According to PBEsol+SOC, KNiRhCl6 (No. 162) has a maximum site-projected spin moment of 1.230 μ_B, a max. abs. orbital moment on a single atom of 0.108 μ_B and a total-energy difference E − E(ordered P312) of 69.44 meV per atom.
At the MACE-MPA-0 (machine-learned potential) level, Rh3Zn (No. 44) shows an enthalpy of formation of -0.2 eV per atom.
At the r2SCAN+rVV10 level, WSe2 (No. 166) shows an enthalpy of formation of -0.3 eV per atom. In the lab, WSe2 (P63/mmc) shows a formation enthalpy of -185.5 kJ/mol (powder, 298.15 K, fluorine combustion calorimetry).
At the ωB97X level, La2PdZnO6 (No. 148) shows a volume of 13 Å³/atom.
According to PET-OMat-S+D3(BJ) (machine-learned potential), In2O3 (No. 12) has a volume of 13 Å³/atom. Measurements on In2O3 (R-3c) find a volume of 12.61 Å³/atom (diffraction).
According to WC, CoCu3Al8 (No. 21) (remark: doubtful) has a density of electronic states g(E) within roughly 0.4 eV on either side of the Fermi level of 0.384 states/eV per atom.
At the PET-MAD-S 1.6+D3(BJ) (machine-learned potential) level, HgMg3S3Te (P3m1) shows a polycrystalline shear modulus in the Voigt-Reuss-Hill approximation of 16.48 GPa, a Hill-averaged Young's modulus of 44.67 GPa, an elastic constant C11 of 74.50 GPa, an elastic constant C12 of 42.52 GPa, an elastic constant C13 of 36.87 GPa and an elastic constant C33 of 80.72 GPa.
At the DFT (PBEsol) level, ZnIn3AsTe4 (P1) (P1 order with 44% unlike pairs) shows a hole eff. mass (directional harmonic avg.) of 0.135 m₀ and an energy relative to the P1 ordering with 50% unlike pairs of 4.146 meV per atom.
According to vdW-DF2, Cs2NbO3F (I4mm) has a volume of 20 Å³/atom.
According to PET-OMat-S (machine-learned potential), Ti3HfC4 (Cmmm) (-3% biaxial strain in the (001) plane) has a volume of 10 Å³/atom.
At the PET-OMAD-S (machine-learned potential) level, hexagonal ZrRuP (biaxially strained by -1% in the (11-20) plane) shows an energy relative to the unstrained structure of 3.454 meV per atom and an average in-plane normal stress (+ tensile, − compressive) of -3.696 GPa.
At the PET-OMat-S (machine-learned potential) level, InGa4P2As3 (Imm2) shows an enthalpy of formation of -0.3 eV per atom.